Simulation summary

[HSE] Zn2SnSeS3 [Cm, #8]: calculated band-gap energy = 2.6 eV
[HSE] NbRu2Al [Fm-3m] (remark: doubtful): calculated band-gap energy = 0.3 eV
[BEEF-vdW] PtSeTe [P-3m1], -2.25% uniaxial strain along [1-100], other dimensions held: calculated band-gap energy = 0.0 eV
[HSE] ordered PbSe0.8Te0.2 [R-3m, #166], external pressure of 8 GPa: calculated band-gap energy = 0.4 eV
[DD-r2SCANH] Ba3Bi2Se6 [R-3m, #166], with the lattice vectors of Sr3Bi2Se6: calculated band-gap energy = 1.2 eV
[HSE] YLu2ScO6 [P1, #1]: calculated band-gap energy = 6.1 eV
[HSE] InGa2P2As [I-4m2, #119], external pressure of 1.5 GPa: calculated band-gap energy = 1.8 eV
[HSE] KRbAl2Se4 [Pm, #6]: calculated band-gap energy = 3.5 eV
[HSE] MnMo3S8 [R-3m, #166]: calculated band-gap energy = 0.0 eV
[revM06] ordered Hg0.75Zn0.25Se [I-42m, #121]: calculated band-gap energy = 1.8 eV
[optPBE-vdW] Au2ZnSnTe4 [I-4, #82]: calculated band-gap energy = 0.0 eV
[DD-r2SCANH] RaMgAsH [P3m1, #156]: calculated band-gap energy = 3.0 eV
[LDA] NbAu2 [Immm, #71]: calculated band-gap energy = 0.0 eV
[HSE12s+SOC] LaScRhSi2 [I-4m2, #119]: calculated band-gap energy = 0.0 eV
[GGA-PBEsol] RuCo3Al4 [P4/mmm, #123]: calculated band-gap energy = 0.0 eV
[WC] ZrSnTaSe4Te2 [Cm, #8]: calculated band-gap energy = 0.0 eV
[r2SCANh] InAlP2 [P-4m2]: calculated band-gap energy = 2.3 eV; vs experiment: Al0.5In0.5P (alloy, F-43m): smallest direct gap 2.69 eV (film, 5 K)
[r2SCAN0] Hg6SeTe5 [P3m1, #156]: calculated band-gap energy = 0.6 eV
[HSE] Ru7Al2 [P-3m1], on the lattice of Fe7Al2: calculated band-gap energy = 0.0 eV
[LDA] BeZnPb2N4 [I-4, #82]: calculated band-gap energy = 0.0 eV
[DD-r2SCANH] AgAlSTe [Cc, #9]: calculated band-gap energy = 2.8 eV
[HSE] wurtzite-derived Zn2PN3, (010) biaxial strain, ε = -2%: calculated band-gap energy = 4.3 eV; vs experiment: unstrained Zn2PN3 (Cmc21): band gap 3.7 eV (powder, diffuse reflectance)
[r2SCAN+rVV10] Ba3SrGa4Si4 [P-6m2, #187]: calculated band-gap energy = 0.0 eV
[TASK] CuPbBi [F-43m, #216]: calculated band-gap energy = 0.0 eV
[LDA] GaAl2N2P [Cm, #8], (100) biaxial strain, ε = -1.2%: calculated band-gap energy = 0.0 eV
[HSE] Co3ZnAl2 [P4/mmm, #123]: calculated band-gap energy = 0.0 eV
[HSE] Ti4Pt4Sn3Si [Pmm2, #25], with the lattice vectors of Ti4Pt4Ge3Si: calculated band-gap energy = 1.5 eV
[HSE06+D3(BJ)] ZrSn2S4Se2 [P3m1], -1.5% uniaxial strain along [11-20]: calculated band-gap energy = 1.0 eV
[optPBE-vdW] Pb2HgSnSe4 [P2/m, #10]: calculated band-gap energy = 0.0 eV
[HSE] Co2Ge [Fm-3m, #225]: calculated band-gap energy = 0.0 eV; vs experiment: Co2Ge (hexagonal, P63/mmc): band gap 0 eV (metallic, no gap)
[HISS] YTi3 [P6_3/mmc, #194]: calculated band-gap energy = 0.0 eV
[TASK] TiSn2C3 [P6_3mc, #186]: calculated band-gap energy = 1.5 eV